We ran r2SCAN, Reuss's bound at 300 K on Sc$_{4}$Ir$_{2}$Pd [I4/mmm] and found that its Reuss bulk modulus K$_{R}$ at 300 K (r2SCAN) is 101.0 GPa.
We ran r2SCAN, Reuss's bound at 300 K on schiavinatoite (NbBO$_{4}$) and found that its Reuss bulk modulus K$_{R}$ at 300 K (r2SCAN) is 262.0 GPa.
When Fe3Ni2 [R-3m] is calculated with r2SCAN, Reuss's bound at 300 K, the Reuss bulk modulus K$_{R}$ at 300 K (r2SCAN) is 175.6 GPa. Experimentally, Fe0.60Ni0.40 (alloy, Fm-3m) has a bulk modulus of 129 GPa (paramagnetic-state modulus).
When MgVO$_{3}$ [Cmcm] is calculated with r2SCAN, Reuss's bound at 300 K, the Reuss bulk modulus K$_{R}$ at 300 K (r2SCAN) is 116.9 GPa.
We ran r2SCAN, Reuss's bound at 300 K on CaHfN$_{2}$ [R$\bar{3}$m] and found that its Reuss bulk modulus K$_{R}$ at 300 K (r2SCAN) is 173.9 GPa.
We ran r2SCAN, Reuss's bound at 300 K on MgNb2O6 [Pbcn] and found that its Reuss bulk modulus K$_{R}$ at 300 K (r2SCAN) is 143.5 GPa.
We ran r2SCAN+rVV10, Reuss's bound at 300 K on AgSnSe$_{2}$ [R$\bar{3}$m] and found that its Reuss bulk modulus K$_{R}$ at 300 K (r2SCAN) is 65.7 GPa.
We ran r2SCAN, Reuss's bound at 300 K on Ni$_{15}$PtGe$_{4}$ [P4/mmm] and found that its Reuss bulk modulus K$_{R}$ at 300 K (r2SCAN) is 200.6 GPa.
We ran r2SCAN+rVV10, Reuss's bound at 300 K on Sc$_{2}$SbTe [P6$_{3}$/mmc] and found that its Reuss bulk modulus K$_{R}$ at 300 K (r2SCAN) is 68.0 GPa.
We ran r2SCAN, Reuss's bound at 300 K on BaNb2O6 [C2221] and found that its Reuss bulk modulus K$_{R}$ at 300 K (r2SCAN) is 89.0 GPa.
We ran r2SCAN, Reuss's bound at 300 K on coesite (SiO2) [C2/c] and found that its Reuss bulk modulus K$_{R}$ at 300 K (r2SCAN) is 103.5 GPa. When it is measured, the bulk modulus is 96 GPa (coesite, 300 K).
We ran r2SCAN, Reuss's bound at 300 K on Ca3TeO6 [P21/c] and found that its Reuss bulk modulus K$_{R}$ at 300 K (r2SCAN) is 119.1 GPa.
When ZrNi$_{3}$Ge$_{2}$ [C2/m] is calculated with r2SCAN, Reuss's bound at 300 K, the Reuss bulk modulus K$_{R}$ at 300 K (r2SCAN) is 164.7 GPa.
We ran r2SCAN, Reuss's bound at 300 K on AlB2-type YB$_{2}$ and found that its Reuss bulk modulus K$_{R}$ at 300 K (r2SCAN) is 161.2 GPa.
We ran r2SCAN, Reuss's bound at 300 K on FeCo$_{7}$ [Fm$\bar{3}$m] and found that its Reuss bulk modulus K$_{R}$ at 300 K (r2SCAN) is 196.2 GPa.
When ziesite (Cu$_{2}$V$_{2}$O$_{7}$) is calculated with r2SCAN, Reuss's bound at 300 K, the Reuss bulk modulus K$_{R}$ at 300 K (r2SCAN) is 66.0 GPa. Experiment gives Cu2V2O7 (C2/c) a bulk modulus of 53.9 GPa (single crystal, single-crystal X-ray diffraction in helium).
When LiNb$_{3}$O$_{8}$ [P2$_{1}$/c] is calculated with r2SCAN, Reuss's bound at 300 K, the Reuss bulk modulus K$_{R}$ at 300 K (r2SCAN) is 98.5 GPa.
We ran r2SCAN+rVV10, Reuss's bound at 300 K on LiBa$_{2}$AlGe$_{2}$ [Ibam] and found that its Reuss bulk modulus K$_{R}$ at 300 K (r2SCAN) is 32.7 GPa.
We ran r2SCAN, Reuss's bound at 300 K on Co$_{9}$Ge$_{4}$B$_{2}$ [I$\bar{4}$2m] and found that its Reuss bulk modulus K$_{R}$ at 300 K (r2SCAN) is 184.0 GPa.
When HgTi$_{3}$N$_{2}$ [P6$_{3}$/mmc] is calculated with r2SCAN, Reuss's bound at 300 K, the Reuss bulk modulus K$_{R}$ at 300 K (r2SCAN) is 173.7 GPa.
When half-Heusler FeTiTe is calculated with r2SCAN, Reuss's bound at 300 K, the Reuss bulk modulus K$_{R}$ at 300 K (r2SCAN) is 151.7 GPa.
When Zr2Al4C5 [R-3m] is calculated with r2SCAN, Reuss's bound at 300 K, the Reuss bulk modulus K$_{R}$ at 300 K (r2SCAN) is 186.8 GPa.
We ran r2SCAN, Reuss's bound at 300 K on Ti$_{2}$Al$_{4}$C$_{5}$ [R$\bar{3}$m] and found that its Reuss bulk modulus K$_{R}$ at 300 K (r2SCAN) is 190.8 GPa.
We ran r2SCAN, Reuss's bound at 300 K on La2Al2Si3 [C2/m] and found that its Reuss bulk modulus K$_{R}$ at 300 K (r2SCAN) is 71.2 GPa.
We ran r2SCAN, Reuss's bound at 300 K on Sc$_{2}$Cu$_{17}$ [R$\bar{3}$m] and found that its Reuss bulk modulus K$_{R}$ at 300 K (r2SCAN) is 131.7 GPa.
We ran r2SCAN+rVV10, Reuss's bound at 300 K on Ca5Ga2Sb6 [Pbam] and found that its Reuss bulk modulus K$_{R}$ at 300 K (r2SCAN) is 41.6 GPa. When it is measured, the bulk modulus is 40.9 GPa (speed of sound).
When Mg2TiO4 [P4122] is calculated with r2SCAN, Reuss's bound at 300 K, the Reuss bulk modulus K$_{R}$ at 300 K (r2SCAN) is 152.8 GPa. Experimentally, Mg2TiO4 (alloy, Fd-3m) has a bulk modulus of 175 GPa (synchrotron XRD in diamond-anvil cell to 14.9 GPa).
We ran r2SCAN, Reuss's bound at 300 K on LaPdP [P6$_{3}$/mmc] and found that its Reuss bulk modulus K$_{R}$ at 300 K (r2SCAN) is 102.5 GPa.